Calculated properties

| compound | symmetry | experimental value | functional | remark | result |
|---|---|---|---|---|---|
| orthorhombic dicobalt silicide | - | volume 10.89 Å³/atom (diffraction) | r²SCAN | - | average volume per atom 10.4 A^3/atom |
| MoI2 | Cmce | - | revPBE | it relaxed far from the starting structure | spin moment of molybdenum 0.00 μB |
| bismuth zinc oxyborate (Bi2ZnB2O7) | Pba2 | a = 10.823, b = 11.016, c = 4.884 Å (293 K, diffraction, on the paper's own axes) | r²SCAN | - | a-axis length 10.831 angstrom; b lattice parameter 11.009 angstrom; c-axis length 4.903 angstrom |
| kyawthuite (bismuth antimonate) | - | - | B3LYP | - | calculated bandgap energy 4.23 eV |
| celestite (strontium sulfate) | - | - | HSE06 | - | calculated bandgap energy 8.02 eV |
| pyrite-type ruthenium disulfide | - | formation enthalpy -49.2 kcal/mol (298 K) | r2SCANh | - | E_form -0.78 eV per atom |
| Tl2Hg3S4 | C2/c | - | B3LYP | it relaxed far from the starting structure | a-axis length 13.237 angstrom; b lattice parameter 6.874 angstrom; c-axis length 14.332 angstrom; interaxial angle β 107.61 ° |
| A15 Ti3Ir | - | - | r2SCAN+D3 | - | E_form -0.62 eV per atom |